Calculated properties

At the the RPA on the bulk modulus (on r2SCAN's orbitals) level, Au2S (space group Pn-3m) shows a bulk modulus K calculated within the RPA of 80 GPa. In experiments on it, the bulk modulus is 18.6 GPa (cubic cuprite-type, powder, 300 K, diamond-anvil cell synchrotron XRD).
According to the RPA on the bulk modulus (on r2SCAN's orbitals), Re2C (space group P63/mmc) has a bulk modulus K calculated within the RPA of 403 GPa. When it is measured, the bulk modulus is 375 GPa (single crystal, single-crystal XRD under compression).